Calculated properties

AM05+SOC run on Ni2MnAs (P4/mmm, #123) finished: density of states within about 0.4 eV of the Fermi energy = 0.640 states/eV per atom, maximum atom-resolved spin moment = 2.872 μ_B, magnitude of the largest atomic orbital magnetic moment = 0.019 μ_B
r²SCAN run on Li2RbBrCl2 (Immm, #71), -1.6% uniaxial deformation along [010] finished: electron effective mass m* = 0.41 m₀
HSE06 run on HgCsNO3Cl2 (P6_3/mmc, #194) (remark: doubtful: it relaxed to a cell whose proportions differ from the given one's by over 8%) finished: calculated bandgap = 4.65 eV [experiment: band gap 3.1 eV]
PBEsol+DMFT run on Na2ScTiO4 (P2/m), on the lattice of Na2ScCrO4 finished: calculated bandgap = 0.00 eV
PBEsol run on GaLiS2 (I-42d, #122) finished: elastic constant C13 = 41.79 GPa, elastic constant C33 = 64.35 GPa, elastic constant C44 = 33.70 GPa, isotropic Poisson ratio (VRH) = 0.303, vL (polycrystal) = 5.058 km/s, polycrystalline shear wave velocity = 2.691 km/s
HSE06 run on PtSnS3Te (P3m1, #156), -0.8% uniaxial deformation along [11-20] finished: calculated bandgap = 0.00 eV
r²SCAN run on BiCdRbBr6 (P312, #149), lattice parameters set to CsCdBiBr6 values finished: elastic constant C33 = 8.36 GPa, elastic constant C44 = 3.02 GPa, isotropic Poisson ratio (VRH) = 0.301, vL (polycrystal) = 1.881 km/s, polycrystalline shear wave velocity = 1.004 km/s, Debye temperature from elastic constants = 96.09 K
SCAN run on Ru4VGe3 (I4/mmm, #139) finished: magnetization M = 0.11 Bohr magnetons per atom
LDA run on Au2InSb (P4/mmm, #123), -0.5% uniaxial deformation along [100] finished: cell volume per atom = 22.0 Å^3/atom
TPSS run on AgMo (R-3m, #166) finished: density of states within about 0.2 eV of the Fermi energy = 0.746 states/eV per atom, mean Fermi velocity ⟨vF⟩ = 6.011 10⁵ m/s
SCAN+rVV10 run on ZrSe2O6 (P-3m1, #164) finished: reciprocal of the direction-averaged inverse hole effective mass = 1.965 m₀
r²SCAN run on AlIn3P2Sb2 (Amm2, #38), +2% uniaxial deformation along [100] finished: maximum distance from P to its first-shell neighbors = 2.623 Å, average transverse strain = -0.532 %